Computed values

Calculations on the (100) surface plane of PdRhBaSb2 (P4/nmm) (t_film = 7.0 Å) with HSE06 yield a computed electronic band gap of 0.00 eV.

Calculations on CuHfSc (P4/nmm) with rev-vdW-DF2 yield a computed electronic band gap of 0.00 eV.

With TM, we obtain for the (111) surface plane of vacancy-ordered double perovskite rubidium hafnium chloride (Fm-3m) (t_film = 17.5 Å) a computed electronic band gap of 4.29 eV.

Calculations on a thin film exposing the (010) face of Ru2WV3 (thickness ≈ 13 Å, indexed as {110} in the underlying cubic cell) with HSEsol yield a computed electronic band gap of 0.00 eV.

With HSE06, we obtain for the (10-10) surface plane of GaCo3Mg2 (P6_3/mmc) (t_film = 8.4 Å) a computed electronic band gap of 0.00 eV.

Calculations on MgCd3SSe3 (Cm) with PBEsol+D3(BJ) yield a computed electronic band gap of 0.93 eV.

Calculations on Cs2Rb2HgBi2 (R-3m) with HSE06 yield a computed electronic band gap of 0.84 eV.

Calculations on the (110) surface of MgHfZrZn (P4mm) (4.4 Å film) with HISS+SOC yield a computed electronic band gap of 0.00 eV.

Calculations on the (101) surface plane of Ni2PdCo3 (P4/mmm) (t_film = 7.3 Å) with HISS yield a computed electronic band gap of 0.00 eV.

Calculations on Ti2Ag2Sc2Se5S3 (Cm) with r2SCAN yield a computed electronic band gap of 0.00 eV.

Calculations on the (100) surface plane of AuAgFr2Cl6 (I4/mmm) (t_film = 14.5 Å) with r2SCAN yield a computed electronic band gap of 1.11 eV.

With PBEsol, we obtain for the (0001) surface plane of SnPd2Ti2 (R-3m) (t_film = 4.7 Å) a computed electronic band gap of 0.00 eV.

With HISS, we obtain for UPS (P4/nmm) a computed electronic band gap of 0.00 eV. Measurements on UPS (P4/nmm) find a band gap of 0 eV (a metal, no gap).

With HSE06, we obtain for the (010) surface plane of Al3PtTaTi (Amm2) (t_film = 11.6 Å) a computed electronic band gap of 0.00 eV.

Calculations on the (010) surface plane of Al3InSb4 (Cm) (t_film = 11.1 Å) with HSE06 yield a computed electronic band gap of 1.12 eV.

With PBEsol, we obtain for the (100) surface plane of strontium copper tungstate (I4/m) (t_film = 5.4 Å) a computed electronic band gap of 0.00 eV.

With HSE06, we obtain for the (110) surface of V5CoPt4 (P4/mmm) (5.6 Å film) a computed electronic band gap of 0.00 eV.

Calculations on Hf2YN3 (P-3m1) with PBEsol yield a computed electronic band gap of 0.00 eV.

With optPBE-vdW, we obtain for the (010) surface plane of Cu4Ag5 (Fmmm) (t_film = 6.1 Å) a computed electronic band gap of 0.00 eV.

With HSE06, we obtain for the (11-20) surface plane of Ag2SrSeTe (P3m1) (t_film = 9.0 Å) a computed electronic band gap of 1.80 eV.

Calculations on the (110) surface plane of NbTiCN (I4_1md) (t_film = 7.7 Å) with HSE06 yield a computed electronic band gap of 0.00 eV.

Calculations on the (10-10) surface plane of CoZrC (P-62m) (t_film = 5.1 Å) with HSE12s yield a computed electronic band gap of 0.00 eV.

Calculations on the (100) surface plane of NiEu2BaO5 (Immm) (t_film = 3.8 Å) with HSE06 (remark: doubtful) yield a computed electronic band gap of 1.33 eV.

With LDA, we obtain for ZrHfI3BrCl2 (P1) (remark: doubtful: the cells may differ in a second way, such as a distortion that only some of them made, so their differences needn't come from the stated change) a computed electronic band gap of 0.00 eV.

With PBEsol, we obtain for the (100) surface plane of GaIn4Hf2 (P4/mbm) (t_film = 10.0 Å) a computed electronic band gap of 0.00 eV.

Calculations on the (001) surface plane of Nb11Ta (Immm) (t_film = 14.8 Å) with HSE06 yield a computed electronic band gap of 0.00 eV.

With HSE06, we obtain for the (010) surface plane of orthorhombic TlO4Cl (t_film = 8.6 Å) a computed electronic band gap of 5.93 eV.

With HSE06+D3, we obtain for Ca2OCl2 (P-3m1) a computed electronic band gap of 5.80 eV.

With HSE06, we obtain for Al2GaIn5N4P4 (Pm) a computed electronic band gap of 0.00 eV.

With vdW-DF-C09, we obtain for Pb2MgI6 (C2/m) a computed electronic band gap of 2.47 eV.

With PBEsol+DMFT, we obtain for an isolated sheet of Ni3MgF8 (R-3m) (thickness 1 layer) a computed electronic band gap of 7.41 eV.

Calculations on Ca2Ti2S5O (Fmm2) with HSE06 yield a computed electronic band gap of 0.89 eV.